When TiSn3S7Se [P3m1] is calculated with HSE03, the theoretical band gap is 0.69 eV.
As measured, unstrained PtSi (Pnma) has a volume of 14.95 Å³/atom (diffraction). We ran PET-OMat-S (machine-learned potential) on orthorhombic platinum silicide (-2.4% (001) biaxial strain) and found that its volume is 14.9 Å³ per atom.
We ran SevenNet-l3i5 (machine-learned potential) on ZrYAg6 [R-3m] (remark: without LO-TO splitting) and found that its highest zone-center phonon is 155 cm⁻¹.
When Ti2NbN3 [Pmmm] (+2.25% shear strain between [001] and [010]) is calculated with PET-OMat-S (machine-learned potential), the energy relative to the unstrained cell is 1.587 meV/atom and the shear stress is 2.296 GPa.
We ran PBE on Ba2CdGeO5 [Pmm2] (under 12 GPa pressure) and found that its density of states within about 0.2 eV of the Fermi level is 0.157 states/eV per atom.
Experimentally, ZnCr2Se4 (Fd-3m) has an ordered moment of 3 μB (for Cr, 4.2 K). When ZnCr2Se4 [Fd-3m] is calculated with LDA, the largest spin moment on one atom is 3.207 μB.
In the lab, unstrained CaMg2Bi2 (P-3m1) shows a hole mass of 0.46 m_e (single crystal, density-of-states mass from room-temperature Seebeck and Hall data). We ran r2SCAN on CaMg2Bi2 [P-3m1] (+1% biaxial strain parallel to (0001), zero out-of-plane strain) and found that its hole mass (harmonic mean over directions) is 0.143 m_e, its energy relative to the unstrained cell is 1.832 meV/atom and its mean in-plane stress, positive in tension is 0.981 GPa.
When NbPBr [P-6m2] (lattice fixed to that of NbPCl) is calculated with optB88-vdW, the density of states within about 0.2 eV of the Fermi level is 0.463 states/eV per atom.
When SrHfBi2Sb4 [P4/mmm] (under 2 GPa pressure) is calculated with PBEsol, the change in volume is -3.009 %.
When γ-dicalcium silicate [Pnma] is calculated with HSE06@PBE, the theoretical band gap is 6.05 eV.
When holmium diboride [P6/mmm] is calculated with LDA (remark: doubtful), the density of states within about 0.2 eV of the Fermi level is 3.510 states/eV per atom and the spin polarisation near the Fermi level is -91.14 %.
When Mo2Sn2S5Se3 [Cm] is calculated with rev-vdW-DF2 (remark: doubtful: the average over energy may be far from the value at the Fermi level itself, and can even change the other way), the density of states within about 0.4 eV of the Fermi level is 0.466 states/eV per atom.
We ran MACE-MPA-0 (machine-learned potential) on RuNb2WC4 [Pmm2] and found that its volume is 10.7 Å³ per atom.
When VFeP2O8 [P21/m] is calculated with PBE+U, the magnetic moment is 0.25 μB per atom.
When rock-salt silver fluoride [Fm-3m] is calculated with MS2 (remark: doubtful), the density of states within about 0.2 eV of the Fermi level is 0.177 states/eV per atom.
When Al2Co [P4/mmm] is calculated with optB86b-vdW, the volume is 14.8 Å³ per atom.
When HfZr2NbO8 [P-4m2] is calculated with PBEsol, the volume is 10.8 Å³ per atom.
When TiCo [Pm-3m] (-0.75% (001) biaxial strain) is calculated with r2SCAN, the density of states within about 0.2 eV of the Fermi level is 0.607 states/eV per atom, the mean Fermi velocity is 4.191 10⁵ m/s, the spin polarisation near the Fermi level is 64.81 %, the largest spin moment on one atom is 1.347 μB, the energy relative to the unstrained cell is 1.794 meV/atom and the mean in-plane stress, positive in tension is -2.362 GPa.
We ran LDA on RhCo [Pm-3m] and found that its density of states within about 0.2 eV of the Fermi level is 2.065 states/eV per atom, its mean Fermi velocity is 2.606 10⁵ m/s, its spin polarisation near the Fermi level is -30.51 %, its largest spin moment on one atom is 1.623 μB and its energy relative to the CuPt type structure is 158.7 meV/atom.
We ran HSE06@PBE on ordered Hf0.5Zr0.5O2 [Pc] (under 16 GPa pressure) and found that its theoretical band gap is 6.34 eV.
When ordered GaP0.4As0.2Sb0.4 [Cm] (uniaxially strained by -1.5% along [001]) is calculated with SevenNet-0 (machine-learned potential), the volume is 24.3 Å³ per atom.
When Co2FeTl [Fm-3m] is calculated with r2SCAN+rVV10, the theoretical band gap is 0.00 eV.
When ReSSe [R3m] is calculated with rVV10, the elastic constant C13 is 34.66 GPa, the elastic constant C33 is 56.18 GPa, the elastic constant C44 is 7.75 GPa and the Poisson's ratio (Hill average) is 0.327.
We ran PBE+D3(BJ) on HfPtTe4 [P2/m] and found that its volume is 27.0 Å³ per atom.
When Fe4CoB2P (alloy, tetragonal Cr5B3 type, I4/mcm) is measured, the saturation moment per atom is 0.8387 μB (5 K, SQUID magnetometry). We ran PBE on Fe4CoB2P [I4/mcm] and found that its magnetic moment is 0.83 μB per atom.
As measured, AlSb (cubic, F-43m) has a density of 4.26 g/cm³ (298 K). When wurtzite AlSb [P63mc] is calculated with PBEsol, the density is 4.235 g/cm³, the mean distance to the nearest neighbour is 2.663 Å, the lattice constant a is 4.341 Å, the lattice constant c is 7.148 Å and the shortest distance from Al to another atom is 2.663 Å.
Measurements on MoS2 (R3m) at ambient pressure find a volume of 17.73 Å³/atom (diffraction). When 3R-MoS2 [R3m] (at 2 GPa) is calculated with vdW-DF-C09, the volume is 16.7 Å³ per atom.
When B2CS [R3m] is calculated with PET-OMat-S (machine-learned potential), the volume is 9.1 Å³ per atom.
When AlPt3 [Pm-3m] is calculated with PBEsol, the volume is 14.5 Å³ per atom.
When ZrSi3O8 [R3m] (under 0.5 GPa pressure) is calculated with PBE, the volume is 20.1 Å³ per atom.
When ordered Si1.5Sn0.5C [I-4m2] (under 20 GPa pressure) is calculated with PBE, the change in volume is -14.58 %.
We ran PBEsol on pyrite-type CdSe2 and found that its volume is 24.1 Å³ per atom.